Simulation summary

We ran HSE06 on rock-salt InSe (Fm-3m) (+1.5% isotropic strain within the (001) plane) (remark: without LO-TO splitting) and found that its top zone-centre optical mode is 117 cm⁻¹. Experiment gives unstrained InSe (gamma (layered), R3m) a highest zone-centre phonon of 227 cm⁻¹ (Raman).
We ran optB88-vdW on chalcopyrite InAuTe2 (remark: without LO-TO splitting) and found that its top zone-centre optical mode is 156 cm⁻¹.
We ran PBEsol on SnZnLi2SeTe3 (Cm) (remark: without LO-TO splitting) and found that its top zone-centre optical mode is 367 cm⁻¹.
We ran PBEsol on RbCs2Cl3 (P-3m1) (remark: without LO-TO splitting) and found that its top zone-centre optical mode is 145 cm⁻¹.
We ran PBEsol on Ta3Pd2 (I4/mmm) (+2% biaxial strain in the (001) plane, other dimensions held) (remark: without LO-TO splitting) and found that its top zone-centre optical mode is 175 cm⁻¹.
We ran PBEsol on Cu5Si (P-62m) (under uniaxial strain of -1% in the [11-20] direction) (remark: without LO-TO splitting) and found that its top zone-centre optical mode is 298 cm⁻¹.
We ran HSE06 on Pb2Cs2I2Cl3Br (Amm2) (+3.6% shear deformation between [100] and [001]) (remark: without LO-TO splitting) and found that its top zone-centre optical mode is 213 cm⁻¹.
When Zr2As (I4/mmm) (under 4 GPa) is calculated with r2SCAN (remark: without LO-TO splitting), the top zone-centre optical mode is 284 cm⁻¹.
We ran LDA on Hg3ZnTe4 (P-43m) (remark: without LO-TO splitting) and found that its top zone-centre optical mode is 174 cm⁻¹.
We ran PBEsol on Al2GaBP4 (R3m) (keeping the GaAl2BAs4 lattice) (remark: without LO-TO splitting) and found that its top zone-centre optical mode is 656 cm⁻¹.
We ran PBEsol on Cd3Hg2Se5 (I-4m2) (-2% uniaxial strain along [100]) (remark: without LO-TO splitting) and found that its top zone-centre optical mode is 191 cm⁻¹.
We ran LC-ωPBE+SOC on bixbyite Ga2O3 (remark: without LO-TO splitting) and found that its top zone-centre optical mode is 756 cm⁻¹. In the lab, Ga2O3 (monoclinic beta, C2/m) shows a highest zone-centre phonon of 766.9 cm⁻¹ (single crystal, 293 K, polarized micro-Raman).
When In2ZnLa3 (P4/mmm) (+2.25% isotropic strain within the (001) plane) is calculated with HSE06 (remark: without LO-TO splitting), the top zone-centre optical mode is 112 cm⁻¹.
We ran SevenNet-l3i5 (machine-learned potential) on AlGaPd2Zn4 (P-6m2) (remark: without LO-TO splitting) and found that its top zone-centre optical mode is 322 cm⁻¹.
We ran PBEsol on nitratine (NaNO3) (remark: without LO-TO splitting) and found that its top zone-centre optical mode is 1388 cm⁻¹. When NaNO3 (R-3c) is measured, the highest zone-centre phonon is 1384 cm⁻¹ (powder, film, micro-Raman).
We ran HSE06 on In2Ni2Sb (P-3m1) (keeping the Au2In2Sb lattice) (remark: without LO-TO splitting) and found that its top zone-centre optical mode is 195 cm⁻¹.
When ZnNaRb2F6 (I4/mmm) (keeping the K2NaZnF6 lattice) is calculated with PBEsol (remark: without LO-TO splitting), the top zone-centre optical mode is 468 cm⁻¹.
We ran r2SCAN on PtPd2MnO6 (Cmmm) (+0.75% isotropic strain within the (001) plane) (remark: without LO-TO splitting) and found that its top zone-centre optical mode is 710 cm⁻¹.
We ran GAM on Be2STe (I-42d) (+2.4% isotropic strain within the (001) plane) (remark: without LO-TO splitting) and found that its top zone-centre optical mode is 546 cm⁻¹.
We ran HISS on Mg5O2Te3 (I-4m2) (remark: without LO-TO splitting) and found that its top zone-centre optical mode is 483 cm⁻¹.
We ran HSE06 on Mg3ZnSe2Te2 (R3m) (remark: without LO-TO splitting) and found that its top zone-centre optical mode is 316 cm⁻¹.
We ran r2SCAN on Al2BeTe4 (I-4) (remark: without LO-TO splitting) and found that its top zone-centre optical mode is 445 cm⁻¹.
We ran r2SCAN on AgCs5Cl4 (I4/mmm) (under uniaxial strain of -1.6% in the [001] direction) (remark: without LO-TO splitting) and found that its top zone-centre optical mode is 144 cm⁻¹.
We ran r2SCAN on AlCuCo2 (Fm-3m) (remark: without LO-TO splitting) and found that its top zone-centre optical mode is 348 cm⁻¹.
When AlGa3Sb4 (Pm) is calculated with r2SCAN (remark: without LO-TO splitting), the top zone-centre optical mode is 318 cm⁻¹.
When CuCa2O3 (Immm) (under uniaxial strain of -2% in the [100] direction) is calculated with r2SCAN (remark: without LO-TO splitting), the top zone-centre optical mode is 654 cm⁻¹. Measurements on unstrained CuCa2O3 (Immm) find a highest zone-centre phonon of 670 cm⁻¹ (powder, FTIR transmission).
We ran rev-vdW-DF2 on SnCl4 (P-43m) (remark: without LO-TO splitting) and found that its top zone-centre optical mode is 360 cm⁻¹.
When KGaO2 (P63/mmc) (on the lattice of KScO2) is calculated with PBEsol (remark: without LO-TO splitting), the top zone-centre optical mode is 512 cm⁻¹.
When InCu2Mg4 (R-3m) is calculated with PBEsol (remark: without LO-TO splitting), the top zone-centre optical mode is 273 cm⁻¹.
We ran PBEsol on IrNbSi (F-43m) (keeping the NbIrGe lattice) (remark: without LO-TO splitting) and found that its top zone-centre optical mode is 268 cm⁻¹.
We ran PBEsol+D4 on InKO2 (R-3m) (keeping the KLuO2 lattice) (remark: without LO-TO splitting) and found that its top zone-centre optical mode is 452 cm⁻¹.
When PbSnGe3Si3 (Pm) (biaxially strained by +1.6% in the (001) plane, cell otherwise fixed) is calculated with PBEsol (remark: without LO-TO splitting), the top zone-centre optical mode is 338 cm⁻¹.